| Crystal | Symmetry | System | Method | Remark | Result | experiment |
|---|---|---|---|---|---|---|
| Cu2P | Fm-3m | - | MACE-MPA-0 (machine-learned potential) | without LO-TO splitting | highest zone-center phonon 258 cm⁻¹ | - |
| CaCoGe2Pd | I-4m2 | neutral Co vacancy, 25-atom cell | GGA-PBEsol | - | density of states within about 0.4 eV of the Fermi level 0.611 states/eV per atom; spin polarisation near the Fermi level 0.83 %; net spin moment of the cell 0.652 μB; largest spin moment on one atom 0.165 μB | - |
| Ni4Si4Zr3 | Immm | - | r²SCAN | - | lattice constant a 3.856 Å; lattice constant b 6.368 Å; lattice constant c 12.69 Å | - |
| La3Al5SnO14 | P321 | - | r²SCAN | - | electron effective mass 0.55 electron masses | - |
| IrNiSi (110) | F-43m | 3.8 Å film | GGA-PBEsol | - | work function 5.24 eV | - |
| In3La3Zn8 | C2/m | Ga substitutional on In (8-fold site), 1 in 6 | r²SCAN | - | substitution energy 0.02 eV | - |
| Ru3Ta2 | I4/mmm | neutral Ta vacancy, 25-atom cell, Ru-rich | GGA-PBEsol | - | formation energy 2.44 eV | - |
| AsRhTe | P213 | - | SevenNet-0+D3(BJ) (machine-learned potential) | - | volume 19.5 Å³ per atom | - |
| BaPd2Ag4 | I4/mmm | - | GGA-PBEsol | - | volume 19.2 Å³ per atom | - |
| GaMgNbOs | F-43m | neutral Nb antisite on the Mg site, 32-atom cell | GGA-PBEsol | doubtful: the moment doesn't fit the electron count, so bands are partly filled on this k-mesh | net spin moment of the cell 0.630 μB; largest spin moment on one atom 0.206 μB | - |
| Au2GaSrZn | I-4m2 | neutral Sr interstitial, 25-atom cell, from the pure elements | r²SCAN | - | formation energy 1.88 eV | - |
| B8CrW7 | C2 | - | GGA-PBEsol | - | formation energy -0.44 eV per atom | - |
| M'-yttrium orthotantalate | P2/c | Ir substitutional on Y, 1 in 4 | LDA | - | calculated widest gap near the Fermi level 1.695 eV; calculated gap between filled and empty levels 1.695 eV | undoped YTaO4 (P2/c): band gap = 5.1 eV (powder, absorption edge and luminescence excitation) |
| dimagnesium silicate | P-3m1 | Rh substitutional on Mg (site 1 of 2), 1 in 12 | SCAN+rVV10 | - | substitution energy 6.51 eV | - |
| PdPtSe2Te2 | Pc | neutral Te antisite on the Se site (next to 1 Pd, 2 Pt and 1 Te), 24-atom cell | r²SCAN | - | mean outward shift of the defect site's first shell of neighbours 0.064 Å; largest shift of a host atom 0.075 Å | - |
| Ga2IrLaPd (100) | P4/nmm | 4.3 Å film | r²SCAN | - | calculated band gap 0.00 eV | - |